First-principles data

* BaPbW2O8 (space group I-4): DFT (PBEsol) orientationally averaged effective hole mass (harmonic average) 2.815 m_e, Voigt–Reuss–Hill shear modulus 23.71 GPa, aggregate Young's modulus Y (VRH) 63.77 GPa, ω_max(Γ) of the simulation cell 910.4 cm⁻¹, enthalpy of mixing ΔH_mix from the I41/a end members PbWO4 and BaWO4 4.849 meV per atom, VRH Poisson's ratio 0.345
* Ca2ZnP2 (space group I4/mmm): PBEsol+D3 formation energy per atom -0.80 eV per atom
* wurtzite ZnS (space group P6_3mc): hybrid DFT (HSE06) theoretical Eg (direct) 3.559 eV [experiment: band gap = 3.91 eV (2H, 2 K, gap at Gamma)]
* zinc-blende BeSe: DFT (PBEsol) orientation-averaged phonon thermal conductivity at 300 K 110.6 W m⁻¹ K⁻¹, Tr(κL)/3 at 300 K with zero isotopic mass variance 267.8 W m⁻¹ K⁻¹
* KTiS2 (space group P-3m1): DFT (r2SCAN) bulk modulus 61 GPa
* wurtzite BP, +2% biaxial strain in the (0001) plane: r2SCAN+D3(BJ) volume 11.9 Å³ per atom [experiment: unstrained BP (F-43m): volume = 11.68 Å³/atom (diffraction)]
* rock-salt LaP (space group Fm-3m), at 8 GPa: DFT (PBEsol) lattice constant a 5.806 Å, ρ 5.764 g/cm³, average nearest-neighbor distance ⟨dNN⟩ 2.903 Å, smallest first-neighbour distance of phosphorus 2.903 Å, d_max from P to its first coordination shell 2.903 Å, volumetric strain -8.312 % [experiment: LaP (Fm-3m) at ambient pressure: a = 6.013 Å (diffraction), density = 5.22 g/cm³]
* WMoCSi (space group P3m1): DFT (PBEsol) C13 194.7 GPa, C33 570.7 GPa, C44 225.3 GPa, intraband plasma frequency ωp (isotropic average) 3.985 eV, intraband plasma energy for polarisation parallel to the basal plane 3.534 eV, c-axis unscreened plasma energy 4.762 eV